Simulation summary

Compound; Symmetry; Case; observed; Method; Remark; Result
BaSeS; Cc; -; -; PBE+D3(BJ); doubtful; hole effective mass m_h* harmonically averaged over directions 1.287 m_0
Ca3MgCdO5; Imm2; -; -; PBEsol; doubtful; hole effective mass m_h* harmonically averaged over directions 1.742 m_0
tungsten disulphide (WS2); P63/mmc; -; WS2 (single layer, P63/mmc): hole mass 0.39 m_e (monolayer, film, 300 K, parabolic fit of ARPES bands); PBE+D3(BJ); -; hole effective mass m_h* harmonically averaged over directions 0.630 m_0
LiPSe2; Cc; -; -; PBE; -; "hole effective mass m_h* harmonically averaged over directions 0.582 m_0; G_VRH 13.53 GPa; Young's modulus E in the Hill approximation 32.94 GPa; highest Γ-point phonon frequency of the simulation cell 385.4 cm⁻¹; Poisson's ratio (Hill) 0.218; longitudinal sound velocity v_l (polycrystalline) 3.186 km/s"
Sb4S3Te3; Cm; -; -; r2SCAN; -; hole effective mass m_h* harmonically averaged over directions 0.128 m_0
In6Se5S; Cm; sheet, 2 layers; -; r2SCAN+rVV10; -; hole effective mass m_h* harmonically averaged over directions 2.427 m_0
InGaS2; R3m; -; -; LDA; -; hole effective mass m_h* harmonically averaged over directions 0.266 m_0
CdZnCl4; P2/m; -; -; PBE+D3(BJ); doubtful; hole effective mass m_h* harmonically averaged over directions 1.302 m_0
bismuth(III) telluride (Bi2Te3); R-3m; 2D sheet, 1-layer slab; -; PBE+D3(BJ); -; hole effective mass m_h* harmonically averaged over directions 0.580 m_0
HgMg5S4Se2; Cm; -; -; PBE; -; hole effective mass m_h* harmonically averaged over directions 0.575 m_0
Be2Br3Cl; Cm; -; -; r2SCAN+D3(BJ); -; "hole effective mass m_h* harmonically averaged over directions 3.232 m_0; ΔH_mix relative to BeBr2 (Ibam) and BeCl2 (Ibam) 2.470 meV per atom"
Sc4InN5; C2/m; -; -; r2SCAN; -; hole effective mass m_h* harmonically averaged over directions 0.530 m_0
BeZn2S3; P3m1; -; -; LDA; -; hole effective mass m_h* harmonically averaged over directions 0.419 m_0
HfZrS4; C2/m; sheet, 2 layers; -; PBE+D3(BJ); -; hole effective mass m_h* harmonically averaged over directions 0.263 m_0
Ti2N2S; Cmc21; -; -; r2SCAN; doubtful; hole effective mass m_h* harmonically averaged over directions 1.461 m_0
NaAgCl2; P4/mmm; -; -; LDA; -; hole effective mass m_h* harmonically averaged over directions 0.630 m_0
IGZO (InGaZnO4); Cm; -; -; PBE; doubtful; hole effective mass m_h* harmonically averaged over directions 1.071 m_0
Hf2GeSiO8; I-4; -; -; mBJ; doubtful; hole effective mass m_h* harmonically averaged over directions 1.775 m_0
AlGaCl6; C2; 2D sheet, number of layers: 2; -; LDA; -; hole effective mass m_h* harmonically averaged over directions 2.048 m_0
In2GaSe3; Cm; -; -; PBE+D3(BJ); -; hole effective mass m_h* harmonically averaged over directions 0.135 m_0
Lu2ScAlO6; R3; -; -; PBEsol; -; "hole effective mass m_h* harmonically averaged over directions 1.804 m_0; G_VRH 81.76 GPa; Young's modulus E in the Hill approximation 212.8 GPa; second-order elastic constant C11 323.0 GPa; second-order elastic constant C12 155.2 GPa; second-order elastic constant C13 115.0 GPa"
Ge3SiO8; P2/m; -; -; PBE; -; "hole effective mass m_h* harmonically averaged over directions 1.328 m_0; G_VRH 138.0 GPa; Young's modulus E in the Hill approximation 341.9 GPa; Poisson's ratio (Hill) 0.238; longitudinal sound velocity v_l (polycrystalline) 8.502 km/s; polycrystalline shear wave velocity 4.982 km/s"
Y2ScInN4; R-3m; -; -; LDA; -; "hole effective mass m_h* harmonically averaged over directions 0.551 m_0; G_VRH 114.5 GPa; Young's modulus E in the Hill approximation 287.0 GPa; second-order elastic constant C11 367.7 GPa; second-order elastic constant C12 115.5 GPa"
HgMg3Zn2S4Se2; Cm; -; -; PBE+U; -; hole effective mass m_h* harmonically averaged over directions 0.495 m_0
Sb2AsPO8; -; 2D sheet; -; PBEsol; doubtful; hole effective mass m_h* harmonically averaged over directions 0.743 m_0
zinc thiogallate (ZnGa2S4); R-3m; 2D sheet, number of layers: 2; -; r2SCAN+D3(BJ); -; hole effective mass m_h* harmonically averaged over directions 0.602 m_0
Al3PAs2; Cm; -; -; r2SCAN; -; hole effective mass m_h* harmonically averaged over directions 0.344 m_0
tetragonal thallium indium diselenide; I4/mcm; -; -; r2SCAN; -; hole effective mass m_h* harmonically averaged over directions 0.561 m_0
Zn2CdGa2GeO8; Cm; -; -; PBE+D3(BJ); doubtful; hole effective mass m_h* harmonically averaged over directions 2.129 m_0
WSSe; P-3m1; 2D sheet, number of layers: 4; -; LDA; -; hole effective mass m_h* harmonically averaged over directions 0.713 m_0
rhombohedral SbI3; R-3; sheet, 3 layers; -; PBE+D3(BJ); -; hole effective mass m_h* harmonically averaged over directions 5.095 m_0
Sb3GaSeS3Te2; Cm; -; -; rev-vdW-DF2; doubtful: the gap is so narrow that the bands may be inverted; hole effective mass m_h* harmonically averaged over directions 0.428 m_0